Calculated properties

Nb4Co (Fmmm) / hybrid DFT (HSE06) / electronic density of states near the Fermi level (within about 0.2 eV) 0.867 states/eV per atom
chalcopyrite MgSiP2 (I-42d) / DFT-PBEsol / calculated band gap 1.15 eV; vs experiment: band gap = 2.34 eV (chalcopyrite, UV-vis-NIR transmittance)
Nb5Pb (Cmmm) / BEEF-vdW / calculated band gap 0.00 eV
MgYScHfO6 (R3), -1.2% biaxial strain in the (0001) plane / DFT (r2SCAN) / ε⊥ (normal to the (0001) plane) 0.963 %
BeInAlTe3Se (P1) / rVV10 (remark: doubtful: it includes the strain energy of another functional's geometry) / E_form -0.41 eV per atom
HfNb2Au (P4/mmm) / PET-OMat-S (machine-learned potential) / elastic tensor component C11 186.0 GPa / elastic tensor component C12 85.31 GPa / elastic tensor component C13 137.5 GPa / elastic tensor component C33 183.9 GPa / elastic tensor component C44 61.10 GPa
B2Al2P3Sb (R3m) / DFT-PBEsol / E_form -0.07 eV per atom
CaB2S4 (Cccm) / r²SCAN+D3(BJ)-ATM / effective mass of electrons 0.57 m_0
BaMgO2 (Pnma) / DFT (LDA) (remark: doubtful: it includes the strain energy of another functional's geometry) / total energy with respect to the P4/nmm structure 54.89 meV atom⁻¹
Tl3PS3 (R3m) / PBE0 / calculated band gap 1.78 eV
TaRuBi (F-43m) / DFT (LDA) / hole conductivity effective mass (directional harmonic mean) 0.652 m_0
B2NAs (P-4m2) / DFT (r2SCAN) / lowest ω_opt(Γ) (< 0 if imaginary) 325.7 1/cm
NiAlSb (F-43m) / SevenNet-l3i5 (machine-learned potential) / atomic volume 17.4 Å³ per atom
Cs2Rb2OAt2 (I4/mmm) / SG4 (remark: doubtful) / one-third of the trace of the high-frequency dielectric tensor 3.313 / orientationally averaged refractive index in the long-wavelength limit 1.820
Sr5Se4Te (Immm) / PET-OMat-S (machine-learned potential) / atomic volume 32.7 Å³ per atom
Hf3Si4C7 (R3m) / DFT (r2SCAN) / density ρ 6.858 g cm⁻³ / mean nearest-neighbor separation 1.961 angstrom / lattice parameter a 3.261 angstrom / cell parameter along the c axis 57.71 angstrom / average nearest-neighbor distance at the 4-coordinate Hf site 2.117 angstrom
SrZn2SnGe (I4mm), on the lattice of SrZn2GaGe / DFT (r2SCAN) / (ρλ)_c 31.84 10⁻¹⁶ Ω m²
L12 CrPt3 (Pm-3m) / DFT (r2SCAN) / magnetic moment per atom 0.75 μB/atom; vs experiment: saturation moment per atom = 0.545 μB (Cu3Au type, 0 K, ordered state)
Ba2CeRuO6 (Fm-3m) / DFT-PBEsol (remark: doubtful: differences from other cells or methods may come from unequal k-meshes, smearings or other settings) / largest on-site spin moment 1.042 Bohr magnetons
RhPt2Al2 (P-3m1) / hybrid DFT (HSE06) / lowest ω_opt(Γ) (< 0 if imaginary) 119.0 1/cm
InAlBP3 (P3m1) / DFT (r2SCAN) / effective mass of electrons 0.22 m_0
RbTaAs2 (I-42d) / DFT-PBEsol / atomic volume 35.1 Å³ per atom
2H-WTe2 (P6_3/mmc), +2% uniaxial strain along [0001] / r²SCAN+rVV10 (remark: without LO-TO splitting) / highest phonon wavenumber at q = 0 (without LO–TO splitting) 245 1/cm
Ba2La2InGa3Al4 (I4mm), on the lattice of Ba2Sr2InGa3Al4 / DFT-PBEsol / electronic density of states near the Fermi level (within about 0.4 eV) 0.723 states/eV per atom
Ta2NbCN2 (Pm) / DFT-PBEsol / bulk modulus B 303 GPa
Nb2Pd3 (Immm), -1.5% uniaxial strain along [010] / hybrid DFT (HSE06) / calculated band gap 0.00 eV
Mg4NiCu (I422) / PET-OMat-S (machine-learned potential) (remark: without LO-TO splitting) / highest phonon wavenumber at q = 0 (without LO–TO splitting) 272 1/cm
SrNiH6 (R-3m) / DD-r²SCANH / calculated lowest direct bandgap 4.423 eV
PtRhCu2 (Fm-3m) / TM / E_form 0.03 eV per atom
Mg2CdZn2Se5 (I-4m2) / DFT (LDA) / hole conductivity effective mass (directional harmonic mean) 0.307 m_0
Mo6Ge2P (P-62m), on the lattice of V6Ge2P / DFT-PBEsol / electronic density of states near the Fermi level (within about 0.2 eV) 0.627 states/eV per atom
Si5C3SnGe (Cm) / SevenNet-l3i5 (machine-learned potential) / modulus of rigidity (Hill average) 48.79 GPa / E_Hill 125.2 GPa / Γ-point frequency of the computational cell's topmost phonon branch 794.9 1/cm / Poisson's ratio (Voigt–Reuss–Hill average) 0.283 / vL (polycrystal) 6.169 km s⁻¹ / transverse acoustic velocity vT in polycrystalline form 3.393 km s⁻¹